DFT results

Boltzmann equation in PET-MAD, on a structure that the potential relaxed and DFT didn't predicts that RbSr2I5 in #63 (temperature: 300) has a fractional contribution of the wave-like channel to κ_ph at T = 300 K from the BTE using a machine-learning potential (MLP) of 19.00 %, a τ_4ph⁻¹/τ_tot⁻¹ for heat-carrying phonons at T = 300 K (machine-learned potential, Boltzmann equation) of 17.7 %, a Λ at κ_cum/κ_L = 0.5 (MLP-based phonon BTE, 300 K) of 7.9 nm, a BTE-calculated a-axis lattice thermal conductivity κ_L at T = 300 K using a machine learning potential (MLP) of 0.74 W/m·K, a lattice thermal conductivity κ_b at 300 K from BTE calculations with an ML potential of 0.21 W/m·K and a lattice thermal conductivity along the c axis at 300 K (BTE, MLIP) of 0.37 W/m·K.
Boltzmann equation in PET-MAD, on a structure that the potential relaxed and DFT didn't predicts that Ba2TiO4 in P21/c (temperature: 300) has a fractional contribution of the wave-like channel to κ_ph at T = 300 K from the BTE using a machine-learning potential (MLP) of 32.67 %, a τ_4ph⁻¹/τ_tot⁻¹ for heat-carrying phonons at T = 300 K (machine-learned potential, Boltzmann equation) of 12.3 %, a Λ at κ_cum/κ_L = 0.5 (MLP-based phonon BTE, 300 K) of 8.4 nm, a BTE-calculated a-axis lattice thermal conductivity κ_L at T = 300 K using a machine learning potential (MLP) of 1.09 W/m·K, a lattice thermal conductivity κ_b at 300 K from BTE calculations with an ML potential of 1.43 W/m·K and a lattice thermal conductivity along the c axis at 300 K (BTE, MLIP) of 1.07 W/m·K.
Boltzmann equation in PET-OMat, on a structure that the potential relaxed and DFT didn't predicts that FeOF in #187 (temperature: 300, grain: 50) has a fractional contribution of the wave-like channel to κ_ph at T = 300 K from the BTE using a machine-learning potential (MLP) of 1.41 %, a τ_4ph⁻¹/τ_tot⁻¹ for heat-carrying phonons at T = 300 K (machine-learned potential, Boltzmann equation) of 10.5 %, a Λ at κ_cum/κ_L = 0.5 (MLP-based phonon BTE, 300 K) of 18.3 nm, a BTE-calculated a-axis lattice thermal conductivity κ_L at T = 300 K using a machine learning potential (MLP) of 11.48 W/m·K, a lattice thermal conductivity κ_b at 300 K from BTE calculations with an ML potential of 11.48 W/m·K and a lattice thermal conductivity along the c axis at 300 K (BTE, MLIP) of 22.74 W/m·K.
Boltzmann equation in PET-MAD, on a structure that the potential relaxed and DFT didn't predicts that GeO2 in #152 (temperature: 300) has a fractional contribution of the wave-like channel to κ_ph at T = 300 K from the BTE using a machine-learning potential (MLP) of 3.60 %, a τ_4ph⁻¹/τ_tot⁻¹ for heat-carrying phonons at T = 300 K (machine-learned potential, Boltzmann equation) of 18.6 %, a Λ at κ_cum/κ_L = 0.5 (MLP-based phonon BTE, 300 K) of 30.3 nm, a BTE-calculated a-axis lattice thermal conductivity κ_L at T = 300 K using a machine learning potential (MLP) of 4.91 W/m·K, a lattice thermal conductivity κ_b at 300 K from BTE calculations with an ML potential of 4.91 W/m·K and a lattice thermal conductivity along the c axis at 300 K (BTE, MLIP) of 10.39 W/m·K. In the lab, GeO2 (P42/mnm) shows a thermal conductivity of 52.9 W/(m K) (film, 1100 nm, along c, 300 K, time-domain thermoreflectance).
Boltzmann equation in PET-MAD, on a structure that the potential relaxed and DFT didn't predicts that Ca2Pt3O8 in #166 (temperature: 300) has a fractional contribution of the wave-like channel to κ_ph at T = 300 K from the BTE using a machine-learning potential (MLP) of 1.15 %, a τ_4ph⁻¹/τ_tot⁻¹ for heat-carrying phonons at T = 300 K (machine-learned potential, Boltzmann equation) of 3.2 %, a Λ at κ_cum/κ_L = 0.5 (MLP-based phonon BTE, 300 K) of 103.3 nm, a BTE-calculated a-axis lattice thermal conductivity κ_L at T = 300 K using a machine learning potential (MLP) of 26.04 W/m·K, a lattice thermal conductivity κ_b at 300 K from BTE calculations with an ML potential of 26.04 W/m·K and a lattice thermal conductivity along the c axis at 300 K (BTE, MLIP) of 13.40 W/m·K.
Boltzmann equation in PET-MAD, on a structure that the potential relaxed and DFT didn't gives WO2 in Pnma (temperature: 300, grain: 50) a fractional contribution of the wave-like channel to κ_ph at T = 300 K from the BTE using a machine-learning potential (MLP) of 2.01 %, a τ_4ph⁻¹/τ_tot⁻¹ for heat-carrying phonons at T = 300 K (machine-learned potential, Boltzmann equation) of 1.7 %, a Λ at κ_cum/κ_L = 0.5 (MLP-based phonon BTE, 300 K) of 130.9 nm, a BTE-calculated a-axis lattice thermal conductivity κ_L at T = 300 K using a machine learning potential (MLP) of 25.33 W/m·K, a lattice thermal conductivity κ_b at 300 K from BTE calculations with an ML potential of 23.66 W/m·K and a lattice thermal conductivity along the c axis at 300 K (BTE, MLIP) of 18.73 W/m·K.
Boltzmann equation in PET-MAD, on a structure that the potential relaxed and DFT didn't gives Pd3SnO8 in #14 (temperature: 300) a fractional contribution of the wave-like channel to κ_ph at T = 300 K from the BTE using a machine-learning potential (MLP) of 2.59 %, a τ_4ph⁻¹/τ_tot⁻¹ for heat-carrying phonons at T = 300 K (machine-learned potential, Boltzmann equation) of 4.3 %, a Λ at κ_cum/κ_L = 0.5 (MLP-based phonon BTE, 300 K) of 66.8 nm, a BTE-calculated a-axis lattice thermal conductivity κ_L at T = 300 K using a machine learning potential (MLP) of 16.23 W/m·K, a lattice thermal conductivity κ_b at 300 K from BTE calculations with an ML potential of 17.23 W/m·K and a lattice thermal conductivity along the c axis at 300 K (BTE, MLIP) of 17.69 W/m·K.
Boltzmann equation in PET-MAD, on a structure that the potential relaxed and DFT didn't gives Cu2GaAlSe4 in P-4m2 (temperature: 300) a fractional contribution of the wave-like channel to κ_ph at T = 300 K from the BTE using a machine-learning potential (MLP) of 1.93 %, a τ_4ph⁻¹/τ_tot⁻¹ for heat-carrying phonons at T = 300 K (machine-learned potential, Boltzmann equation) of 14.3 %, a Λ at κ_cum/κ_L = 0.5 (MLP-based phonon BTE, 300 K) of 104.1 nm, a BTE-calculated a-axis lattice thermal conductivity κ_L at T = 300 K using a machine learning potential (MLP) of 7.03 W/m·K, a lattice thermal conductivity κ_b at 300 K from BTE calculations with an ML potential of 7.03 W/m·K and a lattice thermal conductivity along the c axis at 300 K (BTE, MLIP) of 5.53 W/m·K.